compound & symmetry & theory & remark & result & observed \\
\hline
trigonal Ca4TaNbO9 & No. 158 & DD-r²SCANH & - & theoretical Eg 6.80 eV & - \\
orthorhombic AuTaNbSb3 & No. 24 & DFT (LDA) & doubtful: it includes the strain energy of another functional's geometry & formation energy from the elements -0.09 eV per atom & - \\
orthorhombic Mg2PN3 & No. 64 & DFT-PBEsol & - & average volume per atom 10.1 Å³ per atom & Mg2PN3 (Cmc21): volume = 10.87 Å³/atom (diffraction) \\
monoclinic Bi3RuFe2O9 & No. 12 & hybrid DFT (HSE06) & - & net magnetization 0.73 μB/atom & - \\